PET-OMAD-S+D3(BJ) (machine-learned potential) predicts that InGa3TeSe3 (space group P3m1, trigonal) has a C44 of 11.97 GPa and a ν (Hill average) of 0.274.
MACE-MPA-0 (machine-learned potential) gives TiMoRu3Co3 (space group P4mm, tetragonal) a C44 of 135.4 GPa, a ν (Hill average) of 0.309, a longitudinal sound velocity v_l (polycrystalline) of 6.045 km s⁻¹, a polycrystalline shear wave velocity of 3.178 km s⁻¹ and a Θ_D (elastic) of 449.0 K.
PET-OMat-S+D3(BJ) (machine-learned potential) predicts that Ga3Al3PAs5 (space group P3m1, trigonal) (same cell size and shape as In3Al3PAs5) has a C44 of 34.14 GPa, a ν (Hill average) of 0.140, a longitudinal sound velocity v_l (polycrystalline) of 4.878 km s⁻¹, a polycrystalline shear wave velocity of 3.158 km s⁻¹ and a Θ_D (elastic) of 352.5 K.
SevenNet-0 (machine-learned potential) predicts that Ru5Ni (space group P-6m2, hexagonal) has a C44 of 29.84 GPa.
DFT-PBE predicts that titanium nitride (space group Fm-3m, cubic) (same cell size and shape as VN) has a C44 of 183.5 GPa, a ν (Hill average) of 0.253, a longitudinal sound velocity v_l (polycrystalline) of 11.10 km s⁻¹, a polycrystalline shear wave velocity of 6.381 km s⁻¹ and a Θ_D (elastic) of 1025 K. Measurements on unstrained TiN (B1, Fm-3m) find a Debye temperature of 636 K (calorimetric, computed per mole of metal atoms, not per mole of all atoms, low-temperature specific heat). Measurements on unstrained TiN (Fm-3m) find a Poisson's ratio of 0.22 (ceramic), a longitudinal speed of sound of 9.4 km/s (Brillouin scattering) and a transverse speed of sound of 5.72 km/s (Brillouin scattering). Measurements on unstrained TiN (cubic, Fm-3m) find a C44 of 163 GPa.
SevenNet-l3i5 (machine-learned potential) gives SbB4As5 (space group R3m) a C44 of 16.82 GPa, a ν (Hill average) of 0.358, a longitudinal sound velocity v_l (polycrystalline) of 4.811 km s⁻¹, a polycrystalline shear wave velocity of 2.262 km s⁻¹ and a Θ_D (elastic) of 299.9 K.
MACE-MPA-0 (machine-learned potential) predicts that cobalt chloride (space group I-42d, tetragonal) (remark: not the ground state) has a C44 of 5.29 GPa, a ν (Hill average) of 0.238, a longitudinal sound velocity v_l (polycrystalline) of 2.252 km s⁻¹, a polycrystalline shear wave velocity of 1.321 km s⁻¹ and a Θ_D (elastic) of 142.4 K.
PET-OMat-S (machine-learned potential) predicts that LiPd4HgAl2 (space group R-3m, rhombohedral) has a C44 of 38.62 GPa.
SCAN predicts that B2 AgMg (space group Pm-3m, cubic) has a C44 of 56.69 GPa. In experiments on it, the C44 is 47.55 GPa (single crystal, 300 K, ultrasonic pulse-echo).
MACE-MPA-0 (machine-learned potential) predicts that TiInO3 (space group R3c, rhombohedral) has a C44 of 50.95 GPa.
PET-OMat-S (machine-learned potential) gives Ga4AlP5 (space group I-4, tetragonal) a C44 of 62.34 GPa, a ν (Hill average) of 0.234, a theoretical Vickers hardness (H_v, empirical model) of 7.459 GPa, a longitudinal sound velocity v_l (polycrystalline) of 6.229 km s⁻¹, a polycrystalline shear wave velocity of 3.671 km s⁻¹ and a Θ_D (elastic) of 439.9 K.
MACE-MPA-0 (machine-learned potential) predicts that ScGaAl2S6 (space group R3, rhombohedral) has a C44 of 32.86 GPa, a ν (Hill average) of 0.327, a longitudinal sound velocity v_l (polycrystalline) of 6.570 km s⁻¹, a polycrystalline shear wave velocity of 3.332 km s⁻¹ and a Θ_D (elastic) of 418.8 K.
MACE-MPA-0 (machine-learned potential) predicts that Al4PAs3 (space group R3m, rhombohedral) has a C44 of 32.71 GPa.
DFT-PBEsol gives cubic perovskite cesium germanium chloride a C44 of 12.12 GPa, a ν (Hill average) of 0.274, a longitudinal sound velocity v_l (polycrystalline) of 3.833 km s⁻¹, a polycrystalline shear wave velocity of 2.139 km s⁻¹ and a Θ_D (elastic) of 232.7 K.
MACE-MPA-0 (machine-learned potential) predicts that Li2TaNbO6 (space group P4/m) has a C44 of 65.65 GPa.
MACE-MPA-0 (machine-learned potential) gives SnSi4Ge5 (space group R3m, rhombohedral) a C44 of 30.25 GPa.